Simulation summary

- wurtzite aluminum arsenide (P63mc): LDA volume per atom 22.4 Å³/atom [observed: AlAs (F-43m): volume = 22.67 Å³/atom (diffraction)]
- orthorhombic Y2Se2Te (Immm): r2SCAN G_VRH 23.58 GPa, modulus of elasticity (Hill average) 59.78 GPa, ν_VRH 0.267, polycrystalline longitudinal elastic wave velocity vl 3.945 km/s, polycrystalline transverse sound velocity 2.223 km/s, elastic Debye temperature θD 231.3 K